LaPt [P6₃/mmc] / r²SCAN / heat of formation: -1.22 eV/atom; vs observed: LaPt (Cmcm): formation enthalpy = -199 kJ/mol (298 K, high temperature calorimetry)
Ba₄Sn₂Sb₅ [P2/m] / r²SCAN+SOC (remark: doubtful: it includes the strain energy of another functional's geometry) / heat of formation: -0.85 eV/atom
Ir2Ni4Sn2C [P4/mmm] / SCAN+rVV10 (remark: doubtful: it includes the strain energy of another functional's geometry) / heat of formation: 0.00 eV/atom
TiV₃In₂B₂ [P3m1] / SevenNet-0 (machine-learned potential) / heat of formation: -0.31 eV/atom
PbSn₂ZnTe₄ [Pmm2] / mBEEF (remark: doubtful: it includes the strain energy of another functional's geometry) / heat of formation: -0.23 eV/atom
Bi₅SiS₅ [C2/m] / r²SCAN+SOC (remark: doubtful: it includes the strain energy of another functional's geometry) / heat of formation: -0.11 eV/atom
ordered Cd₀.₅Hg₀.₅BeTe₂ [I4̄2m] / PBEsol / heat of formation: -0.25 eV/atom
V₈CrTa [C2/m] / MACE-MPA-0 (machine-learned potential) / heat of formation: 0.01 eV/atom
KReBr6 [R-3] / PBEsol / heat of formation: -0.76 eV/atom
TaW6Cu [P4/mmm] / PBEsol / heat of formation: 0.19 eV/atom
Li₂Ga₂O₃Te [C2] / PBEsol / heat of formation: -1.60 eV/atom
WSi₈ [I4/mmm] / r²SCAN+SOC (remark: doubtful: it includes the strain energy of another functional's geometry) / heat of formation: 0.53 eV/atom
Mo₄Pt₅Pd [P4/mmm] / r²SCAN+SOC / heat of formation: -0.27 eV/atom
NbSnSSe₃ [Cm] / MACE-MPA-0 (machine-learned potential) (remark: doubtful: it includes the strain energy of another functional's geometry) / heat of formation: -0.55 eV/atom
copper aluminium diselenide [P4₂/m] / SCAN (remark: doubtful: it includes the strain energy of another functional's geometry) / heat of formation: -0.60 eV/atom
HfZr₃Ti₃In [P3m1] / PBEsol / heat of formation: -0.04 eV/atom
VTiTaO₆ [P4₂nm] / SOGGA / heat of formation: -2.77 eV/atom
C26H26Br2N2O3 [P-1] / r²SCAN+D3(BJ) / heat of formation: -0.10 eV/atom
Ba₂IrO₆ [Fm3̄m] / MACE-MPA-0 (machine-learned potential) / heat of formation: -1.73 eV/atom
silicon monotelluride [Cmc2₁], P21 before optimization / RPA@r²SCAN / heat of formation: -0.04 eV/atom
Ru₄PtNi [Pm] / MACE-MPA-0 (machine-learned potential) / heat of formation: 0.07 eV/atom
Y₂Ag₄In₃ [P3̄m1] / r²SCAN+rVV10 (remark: doubtful: it includes the strain energy of another functional's geometry) / heat of formation: -0.34 eV/atom
6R-TaS2 [R3m] / rev-vdW-DF2 / heat of formation: -1.20 eV/atom; vs observed: TaS2 (P63/mmc): formation enthalpy = -354 kJ/mol, or -1.223 eV/atom (powder, Kubaschewski's thermochemical tables)
SrCu₂SbF₈ [P1̄] / PBEsol / heat of formation: -2.23 eV/atom
Fe₆AlGe [P6̄m2], in the ferromagnetic phase / PBEsol / heat of formation: -0.15 eV/atom
Mg₃LuSc₂N₃O₃ [C2/m] / r²SCAN / heat of formation: -2.46 eV/atom
FeCo4Pt6Mn [Pmm2] / HSE06 (remark: doubtful: it relaxed to a cell whose proportions differ from the given one's by over 8%) / heat of formation: -0.57 eV/atom
HfCuSn [Pnma] / SevenNet-0 (machine-learned potential) / heat of formation: -0.27 eV/atom
W₂CoAl₃ [R3̄m] / LDA (remark: doubtful: it includes the strain energy of another functional's geometry) / heat of formation: -0.28 eV/atom
ordered Sr₂Ir₂GaSi₀.₅Ge₀.₅ [I4mm] / r²SCAN / heat of formation: -0.69 eV/atom
Fe₂Al₃Sn [Fd3̄m] / PBEsol / heat of formation: -0.11 eV/atom
MgZn₂Se₃ [P3̄m1] / LDA (remark: doubtful: it includes the strain energy of another functional's geometry) / heat of formation: -0.67 eV/atom